PBEsol gives an Y-for-Mg substitution (YMg) (site 1 of 2) in MgO2Zn (space group R3m, #160) (site fraction 1/8) a substitutional energy of -0.5 eV. PBE predicts that a (11-20)-oriented C2N2Nb3Ti surface (space group P-6m2, #187) (film thickness 6.1 Å) has a work function of 4.0 eV. r2SCAN+rVV10 gives a neutral Se-site vacancy (VSe) (site 2 of 3) in Sb2SeTe2 (space group P1, #1) (30-atom supercell, elemental reference states) (remark: doubtful: it includes the strain energy of another functional's geometry) a formation energy E_f of 1.5 eV. PBEsol predicts that neutral Ga on the Se site (GaSe) (site 3 of 3) in a sheet of Ga8SSe7 (32-atom supercell) has a thickness d from the bottommost to the topmost atom of 4.983 Å, a mean radial shift ⟨Δr⟩ of the defect's first neighbours (negative if inward) of 0.217 Å and a max. displacement of host atoms of 0.272 Å. PBE gives Cl2H4MnO2 (space group C2/m, #12) a V/N of 14 Å³ per atom. Experiment gives it a volume of 13.22 Å³/atom (diffraction). HSE06 gives a sheet of Ga3P3H2 (space group R3m) (1 layer) a calculated lowest direct bandgap of 2.212 eV. PET-MAD-S 1.6 (machine-learned potential) gives a (11-20)-oriented CuPt-type AsGa2Sb surface (film thickness 8.3 Å) a specific surface energy of 0.6 J/m^2. vdW-DF-cx predicts that S5Ta2 (space group C2/m, #12) has a V/N of 20 Å³ per atom. PET-OMAD-S (machine-learned potential) gives a (1 0 0)-oriented CaNi2P2 surface (space group I4/mmm, #139) (film thickness 5.8 Å) a specific surface energy of 1.3 J/m^2. PBEsol gives a (001) film of LiI (about 15 Å thick) an ionization energy of 6.0 eV. HSE06 predicts that As3Ca4In4Sb (space group R3m, #160) has a calculated gap between the highest occupied and lowest unoccupied levels of 0.131 eV. PBEsol predicts that CuO (cupric oxide) (space group P6_3mc, #186) has a V/N of 11 Å³ per atom. Measurements on CuO (C2/c) find a volume of 10.13 Å³/atom (diffraction).